With PBE, we obtain for Fe<sub>2</sub>Pt<sub>2</sub>Pd<sub>3</sub> in I4/mmm a volume of 14.6 Å³ per atom. Calculations on AlVO<sub>2</sub>Se<sub>2</sub> in P-6m2 (P = 2 GPa) with PBE+D3(BJ) yield a volume of 14.1 Å³ per atom. With SCAN, we obtain for Ge6SeTe5 in Cm a volume of 26.1 Å³ per atom. Calculations on fluorite-type platinum dialuminide in Fm-3m (+2% biaxial strain parallel to (001)) with MEAM (force field) yield a volume of 17.6 Å³ per atom. Experiment gives unstrained PtAl2 (Fm-3m) a volume of 17.20 Å³/atom (diffraction).